First-principles data

* AgPSe2 (space group P212121): r2SCAN+rVV10 bulk/shear modulus ratio 1.16, vl 1.82 km/s, transverse wave speed cT 1.15 km/s, average acoustic velocity 1.27 km/s, Debye temperature 128 K, minimum lattice thermal conductivity 0.27 W/(m K)
* Sc-Ni-Al compound ScNi3Al9 (space group #155): r²SCAN (remark: metallic, and in good metals electrons carry most of the heat) bulk/shear modulus ratio 1.33, vl 7.80 km/s, transverse wave speed cT 4.78 km/s, average acoustic velocity 5.28 km/s, Debye temperature 631 K, minimum lattice thermal conductivity 1.6 W/(m K)
* Te (space group #166): r2SCAN+rVV10 bulk/shear modulus ratio 1.94, vl 2.59 km/s, transverse wave speed cT 1.43 km/s, average acoustic velocity 1.59 km/s, Debye temperature 146 K, minimum lattice thermal conductivity 0.29 W/(m K) [measured: Te (P3121): Debye temperature = 152 K (compiled low-temperature limit); Te (P3221): transverse speed of sound = 1.41 km/s (polycrystal, 98% dense, ultrasonic pulse-echo); Te (hexagonal, P3121): longitudinal speed of sound = 2610 m/s (293 K)]
* SrTi(BO3)2 (space group #148): r²SCAN bulk/shear modulus ratio 2.21, vl 7.17 km/s, transverse wave speed cT 3.81 km/s, average acoustic velocity 4.26 km/s, Debye temperature 566 K, minimum lattice thermal conductivity 1.6 W/(m K)
* Ba-Ca-Bi compound Ba2Ca2Bi3 (space group #12): r2SCAN+rVV10 bulk/shear modulus ratio 1.81, vl 2.89 km/s, transverse wave speed cT 1.63 km/s, average acoustic velocity 1.81 km/s, Debye temperature 158 K, minimum lattice thermal conductivity 0.29 W/(m K)
* bismuth osmium selenide BiOsSe (space group #14): r²SCAN bulk/shear modulus ratio 1.57, vl 4.42 km/s, transverse wave speed cT 2.59 km/s, average acoustic velocity 2.87 km/s, Debye temperature 308 K, minimum lattice thermal conductivity 0.69 W/(m K)
* calcium hafnium nitride Ca4HfN4 (space group #2): r²SCAN bulk/shear modulus ratio 2.13, vl 5.96 km/s, transverse wave speed cT 3.20 km/s, average acoustic velocity 3.57 km/s, Debye temperature 416 K, minimum lattice thermal conductivity 1.0 W/(m K)
* Ni-Ga-Sn compound Ni14GaSn (space group #123): r²SCAN (remark: metallic, and in good metals electrons carry most of the heat) bulk/shear modulus ratio 2.28, vl 5.85 km/s, transverse wave speed cT 3.08 km/s, average acoustic velocity 3.44 km/s, Debye temperature 458 K, minimum lattice thermal conductivity 1.3 W/(m K)
* barium titanium sulfide BaTiS3 (space group #9): r²SCAN bulk/shear modulus ratio 2.12, vl 4.08 km/s, transverse wave speed cT 2.20 km/s, average acoustic velocity 2.45 km/s, Debye temperature 254 K, minimum lattice thermal conductivity 0.57 W/(m K)
* hafnium zirconium gold nitride HfZr2AuN (space group #123): r²SCAN (remark: metallic, and in good metals electrons carry most of the heat) bulk/shear modulus ratio 2.05, vl 5.13 km/s, transverse wave speed cT 2.79 km/s, average acoustic velocity 3.11 km/s, Debye temperature 358 K, minimum lattice thermal conductivity 0.89 W/(m K)
* V-W-Al compound V8W3Al (space group #160): r²SCAN (remark: metallic, and in good metals electrons carry most of the heat) bulk/shear modulus ratio 2.94, vl 5.69 km/s, transverse wave speed cT 2.75 km/s, average acoustic velocity 3.09 km/s, Debye temperature 382 K, minimum lattice thermal conductivity 1.1 W/(m K)
* Tl2Mn(SO4)2·6H2O (space group P21/c): r2SCAN+U+rVV10 bulk/shear modulus ratio 3.39, vl 3.34 km/s, transverse wave speed cT 1.54 km/s, average acoustic velocity 1.73 km/s, Debye temperature 234 K, minimum lattice thermal conductivity 0.73 W/(m K)
* Y-Ni-Al compound Y6Ni2Al (space group #71): r²SCAN (remark: metallic, and in good metals electrons carry most of the heat) bulk/shear modulus ratio 2.31, vl 4.36 km/s, transverse wave speed cT 2.28 km/s, average acoustic velocity 2.55 km/s, Debye temperature 260 K, minimum lattice thermal conductivity 0.58 W/(m K)
* strontium magnesium silicide Sr2Mg5Si3 (space group #99): r²SCAN (remark: metallic, and in good metals electrons carry most of the heat) bulk/shear modulus ratio 1.25, vl 6.13 km/s, transverse wave speed cT 3.81 km/s, average acoustic velocity 4.20 km/s, Debye temperature 434 K, minimum lattice thermal conductivity 0.92 W/(m K)
* praseodymium copper iron oxide PrCu3Fe4O12 (space group #204): r2SCAN+U bulk/shear modulus ratio 2.00, vl 7.55 km/s, transverse wave speed cT 4.14 km/s, average acoustic velocity 4.61 km/s, Debye temperature 633 K, minimum lattice thermal conductivity 1.9 W/(m K)
* Mg2B24C (space group P-4n2): r²SCAN bulk/shear modulus ratio 1.04, vl 13.7 km/s, transverse wave speed cT 8.91 km/s, average acoustic velocity 9.78 km/s, Debye temperature 1485 K, minimum lattice thermal conductivity 4.6 W/(m K)
* KTh2(PO4)3 (space group #15): r²SCAN bulk/shear modulus ratio 1.92, vl 5.41 km/s, transverse wave speed cT 3.00 km/s, average acoustic velocity 3.34 km/s, Debye temperature 418 K, minimum lattice thermal conductivity 1.1 W/(m K)
* Mg3Cr2Si3O12 (space group #230): r2SCAN+U bulk/shear modulus ratio 2.39, vl 8.15 km/s, transverse wave speed cT 4.22 km/s, average acoustic velocity 4.73 km/s, Debye temperature 658 K, minimum lattice thermal conductivity 2.0 W/(m K)
* MgCoIn (space group Pmmm): r²SCAN (remark: metallic, and in good metals electrons carry most of the heat) bulk/shear modulus ratio 1.54, vl 4.85 km/s, transverse wave speed cT 2.86 km/s, average acoustic velocity 3.17 km/s, Debye temperature 352 K, minimum lattice thermal conductivity 0.82 W/(m K)
* hafnium titanium copper nitride HfTi2CuN (space group #123): r²SCAN (remark: metallic, and in good metals electrons carry most of the heat) bulk/shear modulus ratio 1.88, vl 6.05 km/s, transverse wave speed cT 3.38 km/s, average acoustic velocity 3.76 km/s, Debye temperature 460 K, minimum lattice thermal conductivity 1.2 W/(m K)
* HfTi3Mn2 (space group P4/mmm): r²SCAN (remark: metallic, and in good metals electrons carry most of the heat) bulk/shear modulus ratio 1.92, vl 4.18 km/s, transverse wave speed cT 2.32 km/s, average acoustic velocity 2.58 km/s, Debye temperature 303 K, minimum lattice thermal conductivity 0.76 W/(m K)
* Sc-Zr-Pt-Ga compound ScZrPt4Ga2 (space group #187): r²SCAN (remark: metallic, and in good metals electrons carry most of the heat) bulk/shear modulus ratio 3.04, vl 4.47 km/s, transverse wave speed cT 2.13 km/s, average acoustic velocity 2.40 km/s, Debye temperature 277 K, minimum lattice thermal conductivity 0.73 W/(m K)
* barium titanium fluoride BaTiF5 (space group #15): r2SCAN+U bulk/shear modulus ratio 3.76, vl 4.45 km/s, transverse wave speed cT 1.97 km/s, average acoustic velocity 2.22 km/s, Debye temperature 250 K, minimum lattice thermal conductivity 0.67 W/(m K)
* cadmium tin arsenide CdSnAs2 (space group #115): r2SCAN+rVV10 bulk/shear modulus ratio 2.32, vl 4.01 km/s, transverse wave speed cT 2.10 km/s, average acoustic velocity 2.35 km/s, Debye temperature 230 K, minimum lattice thermal conductivity 0.50 W/(m K) [measured: CdSnAs2 (I-42d): transverse speed of sound = 2.06 km/s, Debye temperature = 234.4 K (T to 0 K)]